| compound | space group | method | result | experimental value |
|---|---|---|---|---|
| Heusler Ru₂HfSn | Fm3̄m | revPBE+D3 | length of lattice vector a 6.363 Å | - |
| PbVO2(SeO3)F | Pbca | BLYP | length of lattice vector a 8.430 Å; b lattice parameter 13.509 Å; cell parameter along the c axis 10.182 Å | a = 8.147, b = 13.026, c = 9.812 Å (293 K, diffraction, on the paper's own axes) |
| Rh₂VSn | I4/mmm | vdW-DF-cx | length of lattice vector a 4.027 Å; cell parameter along the c axis 7.339 Å | a = 4.062, c = 7.291 Å (tetragonally distorted Heusler) |
| LiInS₂ (lithium thioindate) | Pna2₁ | BLYP | length of lattice vector a 7.099 Å; b lattice parameter 8.269 Å; cell parameter along the c axis 6.698 Å | a = 6.874, b = 8.033, c = 6.462 Å (orthorhombic wurtzite-type (beta-NaFeO2 type), Pna21 setting, X-ray diffraction, on the paper's own axes) |